Simulation summary

Measurements on BaTi2O5 (C2) find an optical gap of 3.4 eV (roughly, at an unstated temperature, from the optical absorption edge, on a single crystal).
Task: estimate the r2SCAN meta-GGA result for BT2 (C2).
Answer: theoretical band gap 2.6 eV